DFT results

[r2SCAN+D3(BJ)] Ba2PbSnO6 (P4/mmm) (remark: doubtful: the average over energy may be far from the value at the Fermi level itself, and can even change the other way): density of states within about 0.2 eV of the Fermi level = 0.185 states/eV per atom
[LDA] Ni₂GeSi (Pmc2₁, No. 26), (001)-plane biaxial strain: +1.2%: density of states within about 0.2 eV of the Fermi level = 0.295 states/eV per atom
[LDA] CrCo2NiB4 (Pm): density of states within about 0.2 eV of the Fermi level = 0.554 states/eV per atom
[PBEsol] In₂PtLi (Fm-3m, No. 225): density of states within about 0.2 eV of the Fermi level = 0.251 states/eV per atom, mean Fermi velocity = 10.68 10⁵ m/s, shear modulus (Hill average) = 35.26 GPa, Young's modulus (Hill average) = 94.60 GPa, elastic constant C11 = 119.1 GPa, elastic constant C12 = 89.48 GPa
[PBE] TaS₄ (P4/mcc, No. 124) (remark: doubtful): density of states within about 0.2 eV of the Fermi level = 0.235 states/eV per atom
[PBE] Ta2Zr3Al (R32): density of states within about 0.2 eV of the Fermi level = 1.044 states/eV per atom
[PBEsol] stannite Cu2MnSnSe4 (I-42m): density of states within about 0.2 eV of the Fermi level = 0.212 states/eV per atom, spin polarisation near the Fermi level = 9.76 %, largest spin moment on one atom = 3.910 μB
[rev-vdW-DF2] Hf₂S₃Te (P3m1, No. 156): density of states within about 0.2 eV of the Fermi level = 0.431 states/eV per atom
[PBEsol+D3(BJ)] B2 AgMg (Pm-3m, No. 221), at p = 4 GPa: density of states within about 0.2 eV of the Fermi level = 0.256 states/eV per atom, mean Fermi velocity = 13.50 10⁵ m/s
[AM05] Pd₂Pt₂Co₃Mn (Pmmm, No. 47): density of states within about 0.2 eV of the Fermi level = 1.537 states/eV per atom, spin polarisation near the Fermi level = -26.83 %, largest spin moment on one atom = 2.760 μB
[PBEsol] ZnCdEuP₂ (P3m1, No. 156) (remark: doubtful): density of states within about 0.2 eV of the Fermi level = 0.324 states/eV per atom, spin polarisation near the Fermi level = 86.27 %
[PBEsol] CoPtSi₂ (Pmc2₁, No. 26): density of states within about 0.2 eV of the Fermi level = 0.239 states/eV per atom
[PBEsol] tetrataenite (FeNi), sheared by +3.6% between the [110] and [001] axes: density of states within about 0.2 eV of the Fermi level = 0.641 states/eV per atom, mean Fermi velocity = 4.518 10⁵ m/s, spin polarisation near the Fermi level = -31.72 %, largest spin moment on one atom = 2.531 μB, energy relative to the unstrained cell = 6.440 meV/atom, shear stress = 5.266 GPa; vs measured: unstrained FeNi (alloy, Fm-3m): ordered moment = 2.6 μB (for Fe, neutron diffuse scattering)
[LDA] IrMo₂ (Fm-3m, No. 225): density of states within about 0.2 eV of the Fermi level = 0.976 states/eV per atom, mean Fermi velocity = 3.825 10⁵ m/s
[PBE] Sn₄Cu₂AuAg (P3m1, No. 156), at the lattice parameters of CoAuCu₂Sn₄: density of states within about 0.2 eV of the Fermi level = 0.343 states/eV per atom
[PBE] Ta₂Ti₂Si₃Ge (Pmm2, No. 25), (001)-plane biaxial strain: +3.6%: density of states within about 0.2 eV of the Fermi level = 0.536 states/eV per atom